{"compound": "CdHfPd2", "space_group": "Fm-3m", "method": "PET-MAD-S 1.6 (machine-learned potential)", "cell volume per atom [A^3/atom]": 17.4}
{"compound": "Zr-Al compound Zr₂Al₃", "space_group": "Fdd2, No. 43", "method": "BEEF-vdW", "cell volume per atom [A^3/atom]": 18.7}
{"compound": "Ta-Nb-Mn-Fe compound Ta₂Nb₂Mn₃Fe", "space_group": "Pmm2, No. 25", "system": "4/4 superlattice", "method": "PET-OMat-S (machine-learned potential)", "cell volume per atom [A^3/atom]": 14.4}
{"compound": "Co-Cu-Ni-Ag compound Co₂Cu₂NiAg", "space_group": "Amm2, No. 38", "system": "1/1 superlattice", "method": "EAM (force field)", "cell volume per atom [A^3/atom]": 12.5}
{"compound": "MoTaTi₂GeSi", "space_group": "P4mm, No. 99", "system": "1/1 superlattice", "method": "SevenNet-l3i5 (machine-learned potential)", "cell volume per atom [A^3/atom]": 15.5}
{"compound": "MgZnSbN3", "space_group": "Cm", "system": "2 + 2 superlattice", "method": "GGA-PBEsol", "cell volume per atom [A^3/atom]": 13.2}
{"compound": "Ta-V-Cu compound Ta₅V₅Cu₂", "space_group": "Pmma, No. 51", "system": "2/2 superlattice", "method": "r²SCAN", "cell volume per atom [A^3/atom]": 15.1}
{"compound": "Cd3MgSe2S2", "space_group": "R3m", "system": "4 + 4 superlattice", "method": "r²SCAN", "cell volume per atom [A^3/atom]": 26.4}
{"compound": "Ca-Mg-La-Ga compound CaMgLa₂Ga₈", "space_group": "P4̄m2, No. 115", "system": "2/2 superlattice", "method": "r²SCAN", "cell volume per atom [A^3/atom]": 20.9}
{"compound": "Ga₂AsP", "space_group": "Pmc2₁, No. 26", "system": "1/1 superlattice", "method": "MACE-MPA-0 (machine-learned potential)", "cell volume per atom [A^3/atom]": 22.3}
{"compound": "rock-salt zirconium(IV) carbide", "space_group": "Fm3̄m, No. 225", "method": "PET-OMAD-S (machine-learned potential)", "cell volume per atom [A^3/atom]": 12.7, "measured": "volume = 12.98 Å³/atom (298 K, diffraction)"}
{"compound": "TiZrSe₂H₂Br₂", "space_group": "R3m, No. 160", "system": "1/1 superlattice", "method": "PET-OMAD-S+D3(BJ) (machine-learned potential)", "cell volume per atom [A^3/atom]": 16.5}
{"compound": "Pd₂Ni₂GeSi", "space_group": "P4/mmm, No. 123", "system": "2/2 superlattice", "method": "GGA-PBEsol", "cell volume per atom [A^3/atom]": 14.1}
{"compound": "La2Ni2SnSiN2", "space_group": "P21/m", "system": "2 + 2 superlattice", "method": "SevenNet-0 (machine-learned potential)", "cell volume per atom [A^3/atom]": 17.0}
{"compound": "rhenium aluminum gallium silicide Re₂AlGaSi₂", "space_group": "P2₁/m, No. 11", "system": "2/2 superlattice", "method": "PET-OMAD-S (machine-learned potential)", "cell volume per atom [A^3/atom]": 13.5}
{"compound": "BaLiCuO2", "space_group": "P-4m2", "system": "2 + 2 superlattice", "method": "GGA-PBEsol", "cell volume per atom [A^3/atom]": 15.9}
{"compound": "Li₂GeTe₃", "space_group": "Imm2, No. 44", "method": "PET-OMAD-S+D3(BJ) (machine-learned potential)", "cell volume per atom [A^3/atom]": 27.7}
{"compound": "indium gallium phosphide InGaP₂", "space_group": "P3m1, No. 156", "system": "1/1 superlattice", "method": "OFR2", "cell volume per atom [A^3/atom]": 22.7}
{"compound": "HgAuAgLi₂Hf", "space_group": "Pm, No. 6", "system": "1/1 superlattice", "method": "HSE", "cell volume per atom [A^3/atom]": 18.1}
{"compound": "cesium potassium niobium nitride CsKNb₂N₄", "space_group": "F4̄3m, No. 216", "method": "HSE", "cell volume per atom [A^3/atom]": 21.5}
{"compound": "Pb₂Sb₂O₄ICl", "space_group": "Amm2, No. 38", "method": "r²SCAN", "cell volume per atom [A^3/atom]": 20.9}
{"compound": "SrSiO₃ (strontium metasilicate)", "space_group": "Pm3̄m, No. 221", "method": "rigid-ion Morse (force field)", "cell volume per atom [A^3/atom]": 10.5, "measured": "SrSiO3 (C2/c): volume = 14.87 Å³/atom (293 K, diffraction)"}
{"compound": "vanadium nickel germanide VNiGe", "space_group": "P6̄m2, No. 187", "method": "r²SCAN", "cell volume per atom [A^3/atom]": 12.7}
{"compound": "ZrHfN₂O", "space_group": "I4mm, No. 107", "method": "HSE", "cell volume per atom [A^3/atom]": 17.4}